Calculated properties

## S (P3221), +3% biaxial strain in the (11-20) plane
LDA results
remark: doubtful: it relaxed to a cell whose proportions differ from the given one's by over 8%
volume: 22.1 Å³/atom
observed: unstrained S (Fddd): volume 25.76 Å³/atom (298 K, diffraction)

## SnAg2BaSe4 (#121)
r²SCAN results
volume: 28.3 Å³/atom
observed: SnAg2BaSe4 (I222): volume 27.81 Å³/atom (298 K, diffraction)